Computed values

| crystal | space group | system | theory | remark | result | experimental value |
|---|---|---|---|---|---|---|
| cadmoselite (cadmium(II) selenide) | - | lattice parameters and atomic positions from r2SCAN+rVV10 | r²SCANh | - | calculated E_g (direct) 1.66 eV | band gap = 1.7 eV (300 K) |
| cubic indium monophosphide | F-43m, #216 | - | PBEsol, harmonic, on the crystal relaxed again in that | - | highest vibrational frequency at Γ including longitudinal-transverse optical splitting 331 1/cm; TO(Γ) frequency 296 1/cm | zone-centre LO phonon = 351 cm⁻¹ (zincblende, 298 K), zone-centre TO phonon = 307 cm⁻¹ (zincblende, 298 K) |
| orthorhombic CsGdCdSe3 | Cmcm, #63 | - | rev-vdW-DF2 | - | ΔE_f -1.40 eV atom⁻¹ | - |
| monoclinic Zn2MoO4(SeO3) | P21, #4 | - | vdW-DF3-opt2 | - | mean atomic volume 13.9 Å³/atom | volume = 13.87 Å³/atom (293 K, diffraction) |
| alpha-sodium metathioantimonite | - | at the r²SCAN equilibrium geometry | QSGW with the vertex | - | calculated E_gap 2.07 eV | band gap = 1.73 eV (monoclinic, powder, 300 K, UV-Vis diffuse reflectance) |
| LiF | Fm-3m | - | rVV10 | - | isotropic shear modulus 51.4 GPa; isotropic Young's modulus 125 GPa; Poisson coefficient ν in the isotropic approximation 0.217; elastic tensor component C11 126 GPa; elastic tensor component C12 47.8 GPa; elastic tensor component C13 47.8 GPa | shear modulus = 48 GPa (cubic, 293 K, polycrystal average from single-crystal data), Young's modulus = 110 GPa, Poisson's ratio = 0.225, C11 = 112 GPa (293 K), C12 = 42 GPa (single crystal, 300 K) |
| tetragonal TmAu2 | I4/mmm, #139 | - | DFT-PBE | - | lattice constant c 8.988 Å | a = 3.648, c = 8.9 Å (MoSi2 type) |
| GdPd | Cmcm | - | vdW-DF-cx | - | a-axis lattice constant 3.719 Å; b 10.561 Å; lattice constant c 4.512 Å | a = 3.736, b = 10.55, c = 4.548 Å (diffraction, on the paper's own axes) |
| delafossite CuInO2 | R-3m | - | r²SCAN0 | - | calculated E_g (direct) 3.84 eV | - |
| chalcopyrite copper aluminium ditelluride | - | - | B3LYP | - | calculated E_gap 2.29 eV | band gap = 2.06 eV (chalcopyrite, 300 K) |
| Ruddlesden-Popper Sr2TiO4 | I4/mmm | - | DFT-r2SCAN | the highest of several in any direction | longitudinal-optical (LO) phonon frequency at the Brillouin zone center 727 1/cm | - |
| bcc elemental lithium | - | - | revPBE | - | mean atomic volume 21.1 Å³/atom | volume = 21.05 Å³/atom (20 K, diffraction) |